DFT results

crystal  symmetry  functional  remark  result  experiment
K2Ti4O9 (potassium tetratitanate)  C2/m, No. 12  hybrid DFT (HSE06)  -  computed smallest valence-to-conduction band separation at the same k-point 4.98 eV; mass density 3.43 g/cm^3; energy above the lowest-energy combination of other phases -1 meV per atom  band gap 3.54 eV (optical absorption edge)
rhenium carbide Re2C  P63/mmc, No. 194  DFT (r2SCAN)  -  net spin moment 0.00 μ_B/atom  -
intermetallic TmMgSn  I4/mmm, No. 139  DFT (r2SCAN)  -  formation energy -0.62 eV per atom  -
Hg2SnSe4  I-4  r2SCAN+rVV10  -  κL along a at 300 K (BTE, r2SCAN) 1.08 W m-1 K-1; r2SCAN lattice thermal conductivity κL in the b direction at 300 K from the phonon Boltzmann equation 1.08 W m-1 K-1; lattice contribution to the c-axis thermal conductivity at 300 K from Boltzmann transport theory at the r2SCAN level 0.79 W m-1 K-1; phonon mean-free-path at a normalised accumulated thermal conductivity of 0.5 at 300 K (Peierls–Boltzmann equation, r²SCAN) 41.2 nm; isotope-pure κph at T = 300 K, averaged over directions (BTE, r2SCAN) 0.99 W m-1 K-1; four-phonon (4ph) share of scattering among the phonons responsible for heat transport at 300 K from the Peierls–Boltzmann equation in r2SCAN 21.3 %  -
cobalt tantalum oxide Co4Ta2O9  P-3c1, No. 165  r2SCAN+U+rVV10  -  compression modulus 185 GPa  bulk modulus 170.6 GPa (equation-of-state fit to high-pressure cell volumes)
α-nitrate of potash  -  r2SCANh  -  computed smallest valence-to-conduction band separation at the same k-point 4.61 eV; mass density 2.17 g/cm^3; energy above the lowest-energy combination of other phases -142 meV per atom  density 2.11 g/cm³ (α, 289 K)
intermetallic Ca2Zn17  R-3m, No. 166  DFT (r2SCAN)  -  formation energy -0.21 eV per atom  -
calcium titanium oxide CaTi2O4  Cmcm, No. 63  DFT (r2SCAN)  -  reflectance difference between polarizations at 633 nm 25 points; avg. imaginary dielectric constant from band-to-band transitions (800–2500 nm) 8.2; average C_abs/V of a small sphere in water (λ = 700–1350 nm) 16.2 μm² per μm³; average C_abs/V of a small sphere in water (λ = 400–700 nm) 24.7 μm² per μm³  -
3R-tantalum disulphide  -  r2SCAN+rVV10  the magnetic order is undecided  largest local moment 0.31 μB; magnitude of the spin polarisation P at the Fermi energy 55 %  -
MgAl10O16  R3m  hybrid DFT (HSE06)  -  computed band gap 6.57 eV  -
TaNi4Al3  R-3m  G0W0 from r2SCAN  -  G0W0 quasiparticle lifetime of electrons 2 eV above the Fermi level 5.9 fs; inelastic mean free path of electrons at 2 eV from one-shot GW 2.4 nm; inelastic mean free path of electrons at 5 eV from one-shot GW 1.4 nm; hot-hole lifetime at 2 eV (G0W0) 5.4 fs; hole IMFP at 2 eV (G0W0) 0.6 nm  -
scandium tantalum carbide ScTaC  Pmmn, No. 59  DFT (r2SCAN)  -  mass density 8.52 g/cm^3; energy above the lowest-energy combination of other phases 7 meV per atom; electronic DOS g(EF) 0.31 per eV per atom  -